DFT results

Al2NP (space group P3m1) by DFT-PBEsol => arithmetic mean of the Voigt and Reuss shear moduli 55.54 GPa, Hill Young's modulus E<sub>H</sub> 143.8 GPa, elastic stiffness coefficient c<sub>11</sub> 185.4 GPa, elastic stiffness coefficient c<sub>12</sub> 81.74 GPa, elastic stiffness coefficient c<sub>13</sub> 67.30 GPa, elastic stiffness coefficient c<sub>33</sub> 255.0 GPa
MgCuPCl (space group Pmm2, no. 25), +1.5% uniaxial deformation along [100] by DFT-PBE => DOS within ~0.2 eV of E<sub>F</sub> 0.271 states/eV per atom, average v<sub>F</sub> 4.595 10⁵ m/s, ΔE vs. the undeformed cell 0.725 meV atom⁻¹, longitudinal stress in uniaxial tension (+) or compression (−) 0.755 GPa
GaAlPBi (space group P1) by DFT-PBE => mean atomic volume 27 Å³/atom
TiAl (space group P-6m2, no. 187), under an applied pressure of 12 GPa by RPBE => DOS within ~0.2 eV of E<sub>F</sub> 1.185 states/eV per atom, average v<sub>F</sub> 3.049 10⁵ m/s
Ba<sub>3</sub>CoVO<sub>7</sub> (space group Aea2, no. 41) by PBE+U => ΔE<sub>f</sub> -2.6 eV per atom
2H-WSe2 (space group P63/mmc), +0.8% biaxial strain in the (0001) plane by PBE+D3(BJ) => ΔE vs. the undeformed cell 1.743 meV atom⁻¹, mean in-plane normal stress in the tension-positive convention 1.808 GPa
K2NaAsCl6 (space group Fm-3m, no. 225), at 1 GPa by PBE+rVV10L => reciprocal of the direction-averaged inverse hole effective mass 2.178 m_e
Zn<sub>5</sub>S<sub>4</sub>Se (space group R3m, no. 160), -2% uniaxial deformation along [0001] by Stillinger-Weber (force field) => ΔE vs. the undeformed cell 2.354 meV atom⁻¹, longitudinal stress in uniaxial tension (+) or compression (−) -1.903 GPa
TiTaIr<sub>4</sub> (space group F-43m, no. 216) by WC (remark: doubtful: it includes the strain energy of another functional's geometry) => ΔE<sub>f</sub> -0.3 eV per atom
trigonal Mo2ReS6 (space group P3m1) by PBE+D3(BJ) => DOS within ~0.2 eV of E<sub>F</sub> 0.385 states/eV per atom, electron spin polarization in an energy window around E<sub>F</sub> 19.44 %, maximum site-projected spin moment 0.403 μ_B
NiAs-type SnCu (space group P6<sub>3</sub>/mmc, no. 194), under an applied pressure of 9 GPa by DFT-PBE => mean atomic volume 18 Å³/atom [observed: SnCu (P63/mmc) at ambient pressure: volume 19.33 Å³/atom (diffraction)]
tetragonal perovskite SrHfO<sub>3</sub> by SevenNet-l3i5+D3(BJ) (machine-learned potential) => mean atomic volume 14 Å³/atom